Computed values

Compound; Space group; Method; Calculated band gap [eV]; experiment
Ag8MnIn7Te12Se3I; P1; hybrid DFT (HSE06); 1.07; -
CaMg2Te3; P6_3/mmc, No. 194; DD-r²SCANH with spin-orbit coupling; 2.60; -
Ta4Pt4In3Ga; P-43m, No. 215; r²SCAN+rVV10; 1.21; -
NaBNH5; Pbca; hybrid DFT (HSE06); 5.55; -
Cs2Rb6K6Si4Te3F24; I-4m2, No. 119; hybrid DFT (HSE06); 3.07; -
K3TaNb2O9; Cmm2, No. 35; hybrid DFT (HSE06); 3.13; -
Rh2PdGa4; P4/mmm; BEEF-vdW; 0.00; -
Rb2Ge2S5; C2/c, No. 15; DD-RSH-CAM with spin-orbit coupling; 4.78; -
Li3Sr2CuSi2O8; P2, No. 3; hybrid DFT (HSE06); 3.96; -
Li8Cd4InSn2SbTe16; P-4m2, No. 115; hybrid DFT (HSE06); 0.68; -
AlTiGeO4(AsO4); P31; hybrid DFT (HSE06); 5.71; -
RbAl6Si2F27; C2; hybrid DFT (HSE06); 9.42; -
LiCu15InB15S32; P1; B3LYP; 3.46; -
RbCaH3; Pm-3m; r²SCAN+rVV10; 3.72; -
(CH4)(S8)2; P-4, No. 81; hybrid DFT (HSE06); 3.34; -
Ag2Ga3As4; P-4m2, No. 115; DFT (r2SCAN); 0.00; -
CeZr6Sn16TcO48; C2/m, No. 12; hybrid DFT (HSE06); 2.86; -
ZnBeSe2; Pna2_1, No. 33; DFT (r2SCAN); 3.17; -
Gd16Ga8O35; P1, No. 1; hybrid DFT (HSE06); 3.33; -
Li3Pt(OH)S2; Immm; DFT (r2SCAN); 1.36; -
PaRu2In; Fm-3m; hybrid DFT (HSE06); 0.00; -
Cs2GeTe2S; C2/m, No. 12; DFT (r2SCAN); 1.80; -
TlTaF8; C2/c, No. 15; hybrid DFT (HSE06); 4.31; -
Al5Mo7N14; Cm; DFT (r2SCAN); 0.00; -
Sc2HfGa; P-3m1; DFT (r2SCAN); 0.00; -
LaNiO3; P-62c, No. 190; DFT (r2SCAN); 0.00; LaNiO3 (R-3c): band gap = 0 eV (a metal, no gap)
CsLa2PS2; P-3m1, No. 164; hybrid DFT (HSE06); 1.72; -
Na2CuVO4; Pmn2_1, No. 31; hybrid DFT (HSE06); 3.06; -
Ag4Hg3Sn2Se9; P1; DD-RSH-CAM with spin-orbit coupling; 1.16; -
Sn3GeO6; R3, No. 146; DFT (r2SCAN); 2.91; -
MgHfBr6; P-31c, No. 163; r²SCAN+rVV10; 3.55; -
NaV2Mo2O8(AsO4); P-1; hybrid DFT (HSE06); 2.68; -